According to HSEsol, C4H12Br4FeAs (F-43m) (under 2 GPa pressure) has a calculated band gap of 2.94 eV.

According to r2SCAN meta-GGA, La2RhPt3Sn4 (P-4m2) has a calculated band gap of 0.00 eV.

At the DFT (PBEsol) level, Rb2SrSn2S4 (C2/m) ((001)-plane biaxial strain: +2%) shows a calculated band gap of 0.85 eV.

According to B1WC, ZnPb4S4Se (P1) has a calculated band gap of 1.62 eV.

At the HSE06 hybrid DFT level, Ba3Mn2O5 (Immm) (lattice fixed to that of Ba3Cu2O5) shows a calculated band gap of 0.00 eV.

At the HSE06+D3 level, GeCl3 (R-3) shows a calculated band gap of 4.88 eV.

At the HSE06 hybrid DFT level, Ba3As2S8 (P-3m1) ((0001)-plane biaxial strain: -1.5%) shows a calculated band gap of 2.22 eV.

At the vdW-DF-cx level, L12-ordered CoPt3 ((110)-plane biaxial strain: +1%) shows a calculated band gap of 0.00 eV.

At the HISS level, Hg7Al (Fm-3m) shows a calculated band gap of 0.00 eV.

According to HSE06 hybrid DFT, PbNb2S6 (P-31m) (lattice fixed to that of PbRu2S6) has a calculated band gap of 0.00 eV.

According to vdW-DF-cx, Cd4SiGe3N8 (P-4) has a calculated band gap of 1.19 eV.

At the SCAN+rVV10 level, isoferroplatinum (FePt3) (biaxially strained by +1.6% in the (001) plane, cell otherwise fixed) (remark: not the ground state) shows a calculated band gap of 0.00 eV.

At the HSE06 hybrid DFT level, C12H14MnN4O14 (P-1) (under 1 GPa pressure) shows a calculated band gap of 0.68 eV.

According to DFT (PBEsol), URe2 (P63/mmc) (uniaxially strained by +3% along [0001]) has a calculated band gap of 0.00 eV.

According to PBEsol+DMFT, lithium ruthenate (C2/m) has a calculated band gap of 0.00 eV. As measured, Li2RuO3 (monoclinic dimerized honeycomb (valence bond crystal), P21/m) has a band gap of 0.11 eV (single crystal, 300 K, infrared reflectance with Tauc-Lorentz fit).

At the HSEsol level, ordered HfSe2.5S0.5 (Pm) shows a calculated band gap of 0.91 eV.